{"compound": "AgC4N3", "space_group": "Ima2", "system": "+1.6% biaxial strain parallel to (010), zero out-of-plane strain", "method": "r²SCAN+D3(BJ)", "mean distance to the nearest neighbour [Å]": 1.317, "shortest distance from Ag to its first shell of neighbours [Å]": 2.141, "longest distance from Ag to its first shell of neighbours [Å]": 2.250}
{"compound": "CaYAg2Sn2", "space_group": "P-3m1", "method": "DFT (r2SCAN)", "volume [Å³/atom]": 24.6}
{"compound": "RbK4CuBi2", "space_group": "R-3m", "method": "DFT (PBEsol)", "lowest optical phonon at the zone centre (negative if imaginary) [cm⁻¹]": 28.35}
{"compound": "AlS", "space_group": "Pnnm", "method": "PET-OMat-S (machine-learned potential)", "bulk modulus [GPa]": 34}
{"compound": "AuCd2InS4", "space_group": "I-42m", "method": "DFT (PBEsol)", "remark": "without LO-TO splitting", "highest zone-center phonon [cm-1]": 305}
{"compound": "ZrSiC2", "space_group": "P63mc", "method": "DFT (LDA)", "electron effective mass [m_e]": 0.21}
{"compound": "Hf4TaS9Te", "space_group": "P3m1", "method": "r²SCAN+D3(BJ)", "density of states within about 0.4 eV of the Fermi level [states/eV per atom]": 0.255}
{"compound": "AuYO2", "space_group": "R-3m", "method": "DFT (r2SCAN)", "remark": "doubtful", "electron effective mass [m_e]": 0.40}
{"compound": "Mg2GeO4", "space_group": "I-42d", "method": "DFT (r2SCAN)", "theoretical band gap [eV]": 3.91, "lab value": "Mg2GeO4 (spinel, Fd-3m): optical gap = 5.1 eV (film, spectroscopic ellipsometry)"}
{"compound": "GaS", "space_group": "R-3m", "system": "at 4 gigapascals", "method": "rSCAN", "hole mass (harmonic mean over directions) [m_e]": 0.377}
{"compound": "CsLiZnTe2", "space_group": "I-4m2", "method": "PET-OMAD-S (machine-learned potential)", "elastic constant C44 [GPa]": 14.39, "Poisson's ratio (Hill average)": 0.225, "longitudinal speed of sound in a polycrystal [km/s]": 2.815, "transverse speed of sound in a polycrystal [km/s]": 1.677, "elastic Debye temperature [K]": 177.9}
{"compound": "SbGaCl6", "space_group": "R-3", "method": "DFT (PBEsol)", "elastic constant C33 [GPa]": 59.35, "elastic constant C44 [GPa]": 26.93, "Poisson's ratio (Hill average)": 0.229, "longitudinal speed of sound in a polycrystal [km/s]": 3.844, "transverse speed of sound in a polycrystal [km/s]": 2.280, "elastic Debye temperature [K]": 260.8}
{"compound": "In2Al5As4Sb3", "space_group": "R3m", "system": "uniaxial strain ∥ [0001]: +1.5%", "method": "SOGGA", "energy relative to the unstrained cell [meV/atom]": 1.797, "uniaxial stress, positive in tension [GPa]": 1.452}
{"compound": "Mg3Cd3S4Se2", "space_group": "P3m1", "system": "-3% biaxial strain in the (0001) plane", "method": "GAM", "volume [Å³/atom]": 25.4}
{"compound": "RbAg2AuS2", "space_group": "C2/m", "system": "ordered, space group C2/m, 33% unlike pairs", "method": "DFT (PBEsol)", "volume [Å³/atom]": 27.4}
{"compound": "MnHfSb2", "space_group": "P-3m1", "method": "PET-OMat-S (machine-learned potential)", "volume [Å³/atom]": 22.3}
{"compound": "TlInSe", "space_group": "C2/m", "system": "+1.5% biaxial strain in the (001) plane, other dimensions held", "method": "TM", "density of states within about 0.2 eV of the Fermi level [states/eV per atom]": 0.182}
{"compound": "NaCrSe2", "space_group": "P-3m1", "method": "DFT (r2SCAN)", "hole mass (harmonic mean over directions) [m_e]": 0.666, "shear modulus (Hill average) [GPa]": 34.14, "Young's modulus (Hill average) [GPa]": 84.43, "elastic constant C11 [GPa]": 114.5, "elastic constant C12 [GPa]": 33.33, "elastic constant C13 [GPa]": 25.25}
{"compound": "ZrGaMg2", "space_group": "I4/mmm", "system": "constrained to the ZrGaAl2 lattice", "method": "vdW-DF2", "density of states within about 0.2 eV of the Fermi level [states/eV per atom]": 0.881, "mean Fermi velocity [10⁵ m/s]": 3.732}
{"compound": "MgBeCd2Te4", "space_group": "P3m1", "method": "DFT (PBEsol)", "volume [Å³/atom]": 30.9}
{"compound": "HfRuFeGe", "space_group": "F-43m", "method": "DFT (PBEsol)", "volume [Å³/atom]": 14.0}
{"compound": "YGa2", "space_group": "I41/amd", "method": "DFT (r2SCAN)", "formation energy [eV/atom]": -0.77, "lab value": "YGa2 (P6/mmm): formation enthalpy = -204 kJ/mol (give or take 0.024, by direct synthesis calorimetry)"}
{"compound": "Rh3Ni2", "space_group": "R-3m", "method": "optPBE-vdW", "volume [Å³/atom]": 13.1}
{"compound": "GeBiSbSe4", "system": "nanosheet", "method": "sX-LDA", "theoretical band gap [eV]": 0.15}